At the DD-RSH-CAM+SOC level, triclinic Cs$_3$RbAs$_4$H$_4$ (P1) shows a calculated E$_g$ of 1.82 eV.
At the r2SCAN+SOC level, monoclinic In$_8$SnPb (C2/m) (-2.4% equibiaxial strain in (010), other strain components zero) shows a calculated E$_g$ of 0.00 eV.
According to PBEsol, Mg2C3 (C2/m) (+3.6% uniaxial strain along [001]) has a calculated E$_g$ of 1.24 eV.
According to HSE12, tetragonal HfMoCu (P4/nmm) has a calculated E$_g$ of 0.00 eV.
According to HSEsol, monoclinic YCuAg (C2/m) has a calculated E$_g$ of 0.00 eV.
According to HSE06, orthorhombic Ca$_4$Bi$_6$O$_{13}$ (Amm2) (at a pressure of 15 GPa) has a calculated E$_g$ of 2.68 eV. In experiments on Ca4Bi6O13 (Amm2) at ambient pressure, the band gap is 2.82 eV (powder, diffuse reflectance).
According to MN12-SX, orthorhombic GaAl$_2$SbAs$_2$ (Imm2) has a calculated E$_g$ of 1.68 eV.
At the N12 level, TiCuB (Cmcm) (-2.25% biaxial strain in the (001) plane, other dimensions held) shows a calculated E$_g$ of 0.00 eV.